HSEsol predicts that shandite-type Sn2Co3S2 has a total magnetic moment per atom of 0.43 μB/atom. When it is measured, the saturation moment per atom is 0.1314 μB (single crystal, magnetisation). DFT (r2SCAN) gives Mn3Si (space group Fm-3m) a total magnetic moment per atom of 0.25 μB/atom. optB88-vdW predicts that tetragonal ZnEu2Ge2OS6 (space group No. 113) (remark: in its own antiferromagnetic order) has a total magnetic moment per atom of 0.00 μB/atom. DFT-PBEsol predicts that rutile iron(II) fluoride (space group No. 136) (remark: in its own antiferromagnetic order) has a total magnetic moment per atom of 0.00 μB/atom. In the lab, FeF2 (amorphous) shows a saturation moment per atom of 1.3 μB (film, approximate; saturated at high field, below 21 K, magnetization). revTPSS predicts that C40 tantalum disilicide (space group No. 181) has a total magnetic moment per atom of 0.00 μB/atom. DFT-PBE predicts that GdCd4O(BO3)3 (space group Cm) has a total magnetic moment per atom of 0.39 μB/atom. HSEsol gives fluorite-type lanthanum dihydride (space group No. 225) a total magnetic moment per atom of 0.00 μB/atom. PBE+D3 gives joegoldsteinite (manganese thiochromite) (remark: D3 may have made this false) a total magnetic moment per atom of 0.14 μB/atom. Experiment gives it a saturation moment per atom of 0.181 μB (spinel, 4.2 K, at 10 kOe). DFT (LDA) gives MnGeO3 (space group Pbca) (remark: in its own antiferromagnetic order) a total magnetic moment per atom of 0.00 μB/atom. BEEF-vdW gives monoclinic VLaI5O16 (space group No. 14) a total magnetic moment per atom of 0.04 μB/atom. revPBE+D3 predicts that monoclinic WCeO4Cl (space group No. 7) (remark: D3 may have made this false) has a total magnetic moment per atom of 0.14 μB/atom. r²SCAN0 gives Cr2O3 (space group R-3c) (remark: in its own antiferromagnetic order) a total magnetic moment per atom of 0.00 μB/atom.